crystal & symmetry & functional & bulk modulus [GPa] & observed \\
\hline
TaNb$_{2}$C$_{3}$ & C2/m, monoclinic & r2SCAN & 321 & - \\
TiNbN$_{2}$ & P6$_{3}$/mmc, hexagonal & r2SCAN & 307 & - \\
Ti$_{4}$CrGa$_{14}$Ge & I4/m, tetragonal & PBEsol & 110 & - \\
LiFe3Co3P4 & P-6m2 & r2SCAN & 173 & - \\
VMo$_{4}$N$_{6}$ & P6$_{3}$22, hexagonal & r2SCAN & 271 & - \\
Mo2C & Pbcn & r2SCAN & 308 & bulk modulus = 307 GPa (by high-pressure x-ray diffraction) \\
Cu$_{3}$Sc$_{5}$S$_{4}$ & R$\bar{3}$m, rhombohedral & r2SCAN & 102 & - \\
ZnV3O7 & Pnma & r2SCAN+U & 81 & - \\
Os2Si & P63/mmc & r2SCAN & 330 & - \\
FeRu3Os2Al4 & P4/mmm & r2SCAN & 239 & - \\
Na2FeRuO6 & P21/c & r2SCAN+U & 126 & - \\
YbScAlSi$_{2}$ & P4$_{2}$/mnm, tetragonal & r2SCAN & 91 & - \\
Nb5Ge4 & Pnma & r2SCAN & 178 & - \\
Mg$_{4}$(BN$_{2}$)(CN$_{2}$)$_{2}$F & P2$_{1}$/m, monoclinic & r2SCAN+rVV10 & 92 & - \\
Hf$_{2}$Co$_{3}$Al & P$\bar{3}$m1, trigonal & r2SCAN & 168 & - \\
SrFe$_{4}$O$_{7}$ & C2/c, monoclinic & r2SCAN+U & 91 & - \\
Lu$_{2}$BeO$_{4}$ & Fd$\bar{3}$m, cubic & r2SCAN & 144 & - \\
Fe$_{3}$Co$_{4}$Zn & P4/mbm, tetragonal & r2SCAN & 196 & - \\
barium zirconium selenide (BaZrSe$_{3}$) & Pnma, orthorhombic & r2SCAN & 63 & - \\
FeCoPd$_{2}$As$_{2}$ & P$\bar{4}$m2, tetragonal & r2SCAN & 137 & - \\
Sr3Ni2O6 & R-3c & r2SCAN & 129 & - \\
C-type gallium metaphosphate & - & r2SCAN & 66 & - \\
MnN$_{2}$ & P$\bar{4}$m2, tetragonal & r2SCAN & 47 & - \\
CuBS$_{2}$ & C222, orthorhombic & r2SCAN & 123 & - \\